| Formula | Space group | Case | measured | Theory | Result |
|---|---|---|---|---|---|
| KZnSb | F-43m | - | - | DFT-LDA | formation energy -0.17 eV per atom |
| Al3Ga2Ti | P-4m2, #115 | - | - | SevenNet-0 (machine-learned potential) | volume 16.9 Å³ per atom |
| Hf2NbRh6Zn3 | Immm, #71 | -0.75% uniaxial strain along [010] | - | DFT (PBEsol) | density of states within about 0.4 eV of the Fermi level 0.450 states/eV per atom; energy relative to the unstrained cell 0.183 meV/atom; uniaxial stress, positive in tension -0.666 GPa |
| Ni3Sn | I4/mmm, #139 | - | Ni3Sn (Fm-3m): volume 13.37 Å³/atom (diffraction) | r2SCAN+rVV10 | volume 12.4 Å³ per atom |